First-principles data

When Sr2LaNbO6 (R-3) is calculated with MS-B86bl, the calculated smallest direct gap is 3.751 eV.
When Cs2K2ZnP2 (R-3m) is calculated with DFT-HSE06, the calculated smallest direct gap is 1.892 eV.
When Al5P2AsN2 (I-4m2) (at 3 GPa) is calculated with DFT-HSE06, the calculated smallest direct gap is 2.491 eV.
We ran DFT (LDA) on AlGeO3 (P-31m) (external pressure of 10 GPa) and found that its calculated smallest direct gap is 4.002 eV.
We ran r2SCANh on In3PAsSb (P3m1) and found that its calculated smallest direct gap is 0.156 eV.
We ran DFT-PBEsol on MgBeCd4Se2Te4 (C2) (+2% axial strain in the [010] direction) and found that its calculated smallest direct gap is 0.873 eV.
We ran HSE06+D3(BJ) on ScTeBr (C2/m) and found that its calculated smallest direct gap is 2.433 eV and its hole mass (harmonic mean over directions) is 0.492 m_e.
We ran DD-RSH-CAM on SrS3 (Aea2) (constrained to the BaS3 lattice) and found that its calculated smallest direct gap is 2.960 eV.
We ran DFT-HSE06 on AuTaF6 (P4_2/mcm) and found that its calculated smallest direct gap is 3.631 eV.
We ran HSE06+D3 on BiSeBr (P2_1/m) and found that its calculated smallest direct gap is 2.312 eV. Experiment gives BiSeBr (Pnma) a smallest direct gap of 1.54 eV (film, room-temperature photoluminescence peak).
When MgPbF6 (R-3) is calculated with DFT-HSE06, the calculated smallest direct gap is 5.488 eV.
When Zn2TeSe (Cm) ((001) in-plane biaxial strain of +0.8%) is calculated with DD-RSH-CAM+SOC, the calculated smallest direct gap is 2.329 eV. As measured, unstrained ZnSe0.5Te0.5 (alloy, F-43m) has a band gap of 2.12 eV.
We ran SOGGA11-X on orthorhombic InVO4 (under +0.75% shear between [010] and [001]) and found that its calculated smallest direct gap is 7.027 eV.
We ran DD-r2SCANH on scheelite-type BaWO4 (I4_1/a) ((001) in-plane biaxial strain of +2%) and found that its calculated smallest direct gap is 7.948 eV.
When LiK2BiF6 (R-3) is calculated with DFT-HSE06, the calculated smallest direct gap is 6.396 eV.
We ran BEEF-vdW on KLuTe2 (R-3m) and found that its calculated smallest direct gap is 2.290 eV.
We ran DFT-r2SCAN on In3AlPAs3 (R3m) and found that its calculated smallest direct gap is 0.747 eV.
We ran HSE06+D3(BJ) on In4Se3S (R3m) (at 2 GPa) and found that its calculated smallest direct gap is 1.329 eV.
When AgHg2BSe2S2 (Pmn2_1) is calculated with DFT-r2SCAN, the calculated smallest direct gap is 0.629 eV.
We ran DFT-HSE06 on NaLiCdO2 (C2/m) and found that its calculated smallest direct gap is 2.446 eV.
We ran DFT (LDA) on KLi2F3 (Immm) ((010) in-plane biaxial strain of +1.6%) and found that its calculated smallest direct gap is 6.794 eV.
When InAl2P3 (Imm2) (external pressure of 4 GPa) is calculated with DFT-r2SCAN, the calculated smallest direct gap is 1.884 eV.
We ran DFT-HSE06 on Ca2Ge (Fm-3m) (+1.5% biaxial strain in the (001) plane) and found that its calculated smallest direct gap is 1.055 eV.
When Ga2AsSb (Pmn21) is calculated with HISS+SOC, the calculated smallest direct gap is 0.901 eV. In experiments on GaAs0.5Sb0.5 (alloy, F-43m), the band gap is 0.81 eV.